Task: estimate the DFT (r2SCAN) result for Ag2ZnSiSeTe3 (#8).
Answer: atomic volume 28.4 Å³/atom

Q: What does optB88-vdW give for Ge3SSe3Te2 (#156) (-2.4% biaxial strain in the (0001) plane)?
A: The average DOS within approximately ±0.2 eV of the Fermi level is 0.522 states/eV per atom.

Q: What does DFT (r2SCAN) give for PbZrO3 (#11) (-2.4% uniaxial strain along [010])?
A: The effective mass of electrons is 0.60 m_e.

Task: estimate the PET-OMAD-S (machine-learned potential) result for TiPtGe (#129) (+1.5% biaxial strain in the (001) plane).
Answer: strain energy per atom 4.173 meV atom⁻¹ and average of the two in-plane principal stresses (tension taken as positive) 2.595 GPa

Q: What does DFT (PBEsol) give for TiRuPt2Si5 (P3m1) (+1.5% uniaxial strain along [0001], other dimensions held)?
A: The average DOS within approximately ±0.2 eV of the Fermi level is 0.365 states/eV per atom, the strain energy per atom is 2.671 meV atom⁻¹ and the uniaxial stress (tension positive) is 3.889 GPa.

Q: What does PET-OMat-S (machine-learned potential) give for Ta2NbMo6 (C2/m)?
A: The arithmetic mean of the Voigt and Reuss shear moduli is 84.01 GPa, the VRH Young's modulus is 224.6 GPa, the Poisson's ratio (Voigt–Reuss–Hill average) is 0.337, the polycrystalline longitudinal elastic wave velocity v_l is 5.448 km s⁻¹, the transverse acoustic velocity v_T in polycrystalline form is 2.701 km s⁻¹ and the θ_D from elastic constants is 354.5 K.

Q: What does DFT (r2SCAN) give for LaRu2In2B (#123)?
A: The formation energy per atom is -0.45 eV/atom.

Task: estimate the DFT (PBEsol) result for UPd2Si2 (I4/mmm).
Answer: ρ 10.29 g/cm3, nearest-neighbor distance averaged over all atoms 2.505 Å, cell length a 3.995 Å, length of lattice vector c 10.25 Å and mean distance between the palladium site and the 4 closest atoms 2.450 Å
Measurements on it find a = 4.097 Å.

Task: estimate the HISS result for Hf2CuCo3 (#194).
Answer: magnetization M 0.50 μB per atom

Q: What does hybrid DFT (HSE06) give for scheelite LuNbO4 (I41/a)?
A: The cell length a is 5.145 Å, the length of lattice vector c is 10.87 Å, the ρ is 7.662 g/cm3, the nearest-neighbor distance averaged over all atoms is 1.936 Å, the distance from niobium to the closest atom in its first coordination shell is 1.863 Å and the maximum first-shell bond length around niobium is 1.863 Å.

Task: estimate the r²SCAN+D3(BJ) result for PbH3Br (#36) (at 2.5 GPa).
Answer: effective mass of electrons 0.30 m_e

Q: What does PET-OMAD-S (machine-learned potential) give for Ir4B (#166)?
A: The elastic modulus C44 is 60.31 GPa, the Poisson's ratio (Voigt–Reuss–Hill average) is 0.354, the polycrystalline longitudinal elastic wave velocity v_l is 4.874 km s⁻¹, the transverse acoustic velocity v_T in polycrystalline form is 2.317 km s⁻¹ and the θ_D from elastic constants is 329.8 K.